Simulation summary

When ZnInF3 (Pm-3m, No. 221) is calculated with PET-MAD-S 1.6 (machine-learned potential), the atomic volume is 14.0 Å^3/atom.

When WLuO4 (P2/c, No. 13) is calculated with PET-OMAD-S (machine-learned potential), the atomic volume is 12.5 Å^3/atom.

We ran rev-vdW-DF2 on Au2BaTe2 (P-3m1, No. 164) and found that its atomic volume is 31.2 Å^3/atom.

When HfNAt (Pmmn, No. 59) is calculated with vdW-DF2, the atomic volume is 27.2 Å^3/atom.

We ran PBEsol on ZnCd4SeTe4 (R3m, No. 160) and found that its atomic volume is 31.6 Å^3/atom.

We ran PET-OMat-S (machine-learned potential) on AgIn2AsSe2 (I-4m2) and found that its atomic volume is 29.2 Å^3/atom.

We ran PET-OMAD-S (machine-learned potential) on MgGeN2 (R-3m) (-1% uniaxial strain along [11-20]) and found that its atomic volume is 9.4 Å^3/atom.

We ran BEEF-vdW on Pb2CdMgP4 (I-4, No. 82) and found that its atomic volume is 27.9 Å^3/atom.

When Al2In3Sb2As3 (R3m, No. 160) is calculated with r²SCAN, the atomic volume is 28.8 Å^3/atom.

When Ti3Si (Pm-3n, No. 223) is calculated with r2SCAN-L, the atomic volume is 15.5 Å^3/atom.

We ran HISS on CdNi6Ta (P4/mmm, No. 123) and found that its atomic volume is 12.1 Å^3/atom.

We ran r²SCAN on Zn4BeSe3Te2 (Imm2, No. 44) and found that its atomic volume is 23.8 Å^3/atom.

We ran PBEsol on BiNbO4 (Cmc21) (+1% biaxial strain in the (001) plane) and found that its atomic volume is 13.9 Å^3/atom. In the lab, unstrained BiNbO4 (P-1) shows a volume of 13.55 Å³/atom (diffraction).

We ran rVV10 on SnPtSeS2 (C2/m, No. 12) and found that its atomic volume is 25.4 Å^3/atom.

We ran r²SCAN on Al2InAsSb2 (P3m1, No. 156) and found that its atomic volume is 29.0 Å^3/atom.

When Rb4ClBr3 (Pm-3m, No. 221) (+1.2% uniaxial strain along [110]) is calculated with r²SCAN, the atomic volume is 40.4 Å^3/atom.

When AlCo2Lu2 (Immm, No. 71) is calculated with SevenNet-l3i5 (machine-learned potential), the atomic volume is 17.5 Å^3/atom.

When moncheite (platinum ditelluride) (-0.8% biaxial strain in the (0001) plane) is calculated with PBEsol (remark: doubtful: it relaxed to a cell whose proportions differ from the given one's by over 8%), the atomic volume is 24.1 Å^3/atom. Experimentally, unstrained PtTe2 (P-3m1) has a volume of 24.43 Å³/atom (diffraction).

We ran rSCAN on Rb2AsAgCl6 (Fm-3m, No. 225) and found that its atomic volume is 27.3 Å^3/atom.

We ran PBEsol on BiSeO (I4/mmm) (at 6 GPa) and found that its atomic volume is 18.9 Å^3/atom.

When HfMoP (P-62m) is calculated with PET-MAD-S 1.6 (machine-learned potential), the atomic volume is 15.7 Å^3/atom.

We ran SG4 on SrNi2Ge2 (I4/mmm) and found that its atomic volume is 17.3 Å^3/atom.

When PtLaGe3 (I4mm, No. 107) is calculated with HSE12s, the atomic volume is 20.1 Å^3/atom.

When MgCd3O4 (P-4m2) is calculated with r²SCAN, the atomic volume is 15.2 Å^3/atom.

We ran r2SCAN+D3(BJ) on In2HfN2 (Pm, No. 6) and found that its atomic volume is 15.7 Å^3/atom.

When HfSe2 (Pbca) is calculated with PBEsol, the atomic volume is 21.8 Å^3/atom.

We ran PET-OMat-S (machine-learned potential) on Sn2CaSrTe2S2 (P2/m, No. 10) and found that its atomic volume is 30.7 Å^3/atom.

We ran PBEsol on Al2Ga3As4Sb (R3m, No. 160) and found that its atomic volume is 24.0 Å^3/atom.

When CdI2-type SiS2 (P-3m1) (+0.75% uniaxial strain along [11-20]) is calculated with r2SCAN+D3(BJ), the atomic volume is 18.1 Å^3/atom. As measured, unstrained SiS2 (I-42d) has a volume of 21.34 Å³/atom (diffraction).

When TlRbCs2Cl4 (I4/mmm, No. 139) is calculated with r²SCAN, the atomic volume is 39.0 Å^3/atom.

When paramontroseite vanadium(IV) oxide (Pnma, No. 62) (+1% biaxial strain in the (001) plane) is calculated with r²SCAN, the atomic volume is 10.7 Å^3/atom. As measured, unstrained VO2 (Pnma) has a volume of 11.21 Å³/atom (diffraction).

We ran r²SCAN on Sn2Ca4TeSe5 (C2/m, No. 12) and found that its atomic volume is 27.9 Å^3/atom.